First-principles data

InGa<sub>6</sub>As<sub>5</sub>Bi<sub>2</sub> (space group Imm2) (ε<sub>biax</sub> = +0.75% in the (001) plane) was studied in PET-MAD-S 1.6 (machine-learned potential), where its volume equals 26.2 Å³ per atom.
Within PET-OMat-S+D3(BJ) (machine-learned potential), C<sub>6</sub>F<sub>6</sub> (space group P2<sub>1</sub>/c) is found to have a volume of 13.1 Å³ per atom. In the lab, C6F6 (I41/a) shows a volume of 12.62 Å³/atom (125 K, diffraction).
La<sub>4</sub>Zn<sub>2</sub>Al (space group R-3m) was studied in r2SCAN, where its volume equals 28.9 Å³ per atom.
Within HSE06+D3, CCl<sub>3</sub>F<sub>3</sub>Si (space group C2/m) is found to have a volume of 22.0 Å³ per atom. Experiment gives CCl3F3Si (C2/m) a volume of 21.24 Å³/atom (diffraction).
Ni<sub>8</sub>FeCo (space group Cmmm) was studied in PBEsol, where its volume equals 10.4 Å³ per atom.
Within PBEsol, Fe<sub>2</sub>PdPt<sub>6</sub> (space group C2/m) is found to have a volume of 14.3 Å³ per atom.
Within EAM (force field), Mo<sub>2</sub>Co (space group I4/mcm) is found to have a volume of 14.3 Å³ per atom.
Pb2SnSTeSe (space group Cm) was studied in r2SCAN, where its volume equals 30.1 Å³ per atom.
Hf<sub>3</sub>Pt<sub>2</sub>NiAl<sub>3</sub> (space group P-62m) was studied in PET-OMAD-S (machine-learned potential), where its volume equals 16.5 Å³ per atom.
Within HSE06, IrNiCu<sub>2</sub> (space group C2/m) is found to have a volume of 12.1 Å³ per atom.
Within PET-OMat-S (machine-learned potential), GdYP2 (space group R-3m) (-1.2% biaxial strain in the (0001) plane) is found to have a volume of 22.9 Å³ per atom.
Y6WS12 (space group R-3) was studied in PBEsol, where its volume equals 22.4 Å³ per atom.
Nb<sub>4</sub>Ga<sub>3</sub> (space group P6/mmm) (+0.5% strain applied along the [1-100] axis) was studied in PET-OMAD-S (machine-learned potential), where its volume equals 16.2 Å³ per atom.
CsCdInP<sub>2</sub> (space group C2/m) was studied in PET-MAD-S 1.6 (machine-learned potential), where its volume equals 30.8 Å³ per atom.
Within rVV10, TaWCo3Al3 (space group Pmm2) (remark: doubtful) is found to have a volume of 13.8 Å³ per atom.
LiScPdGe (space group P-43m) (ε<sub>biax</sub> = -1.5% in the (111) plane) was studied in r2SCAN, where its volume equals 16.1 Å³ per atom.
Within PBEsol, Fe<sub>2</sub>PdAl<sub>2</sub>B<sub>2</sub> (space group Cmmm) is found to have a volume of 10.4 Å³ per atom.
Within PBEsol, LaAs<sub>2</sub>O<sub>4</sub>I (space group P4/mmm) is found to have a volume of 16.1 Å³ per atom.
Within PBEsol, cubic Hf<sub>3</sub>N<sub>4</sub> (ε<sub>biax</sub> = +1.5% in the (110) plane) is found to have a volume of 10.7 Å³ per atom. Experiment gives unstrained Hf3N4 (I-43d) a volume of 10.75 Å³/atom (diffraction).
Within r2SCAN, stannite Cu<sub>2</sub>ZnSiTe<sub>4</sub> (space group I-42m) is found to have a volume of 26.6 Å³ per atom.
Within HISS, LaPt (space group P6<sub>3</sub>/mmc) is found to have a volume of 26.7 Å³ per atom.
Within optB88-vdW, TaSn<sub>4</sub>S<sub>6</sub>Se<sub>4</sub> (space group P3m1) is found to have a volume of 24.3 Å³ per atom.
Sc5Ge3 (space group P63/mcm) (+1.6% uniaxial strain along [1-100]) was studied in PBEsol, where its volume equals 19.7 Å³ per atom.
Zr<sub>2</sub>S<sub>3</sub> (space group C2/m) (-2.25% strain applied along the [100] axis) was studied in SevenNet-0 (machine-learned potential), where its volume equals 20.5 Å³ per atom.
Within r2SCAN, SrBi<sub>2</sub>O<sub>6</sub> (space group P-31m) (7.5 GPa) is found to have a volume of 14.8 Å³ per atom. In the lab, SrBi2O6 (P-31m) at ambient pressure shows a volume of 15.77 Å³/atom (diffraction).
Y<sub>3</sub>AuZn<sub>2</sub>Al<sub>3</sub> (space group P-62m) was studied in r2SCAN, where its volume equals 20.3 Å³ per atom.
Within PBEsol, CoAu<sub>3</sub>In<sub>3</sub>Sn (space group Pmm2) (magnetic moments reversed on every other (010) plane) is found to have a volume of 19.4 Å³ per atom.
InAl<sub>4</sub>P<sub>4</sub>As (space group I-4) was studied in MACE-MPA-0 (machine-learned potential), where its volume equals 22.3 Å³ per atom.
Within rev-vdW-DF2, RuCu<sub>2</sub>O<sub>5</sub> (space group I4mm) is found to have a volume of 16.7 Å³ per atom.
Within r2SCAN, Ta<sub>5</sub>Mn<sub>4</sub>Ir (space group P4/mmm) (+2.4% strain applied along the [110] axis) is found to have a volume of 14.6 Å³ per atom.
Cd<sub>2</sub>SnSeTe<sub>2</sub> (space group Immm) was studied in PET-OMat-S (machine-learned potential), where its volume equals 28.3 Å³ per atom.
zircon-type HfSiO<sub>4</sub> (-1.5% strain applied along the [110] axis) was studied in PET-OMAD-S (machine-learned potential), where its volume equals 10.7 Å³ per atom. As measured, unstrained HfSiO4 (I41/amd) has a volume of 10.73 Å³/atom (diffraction).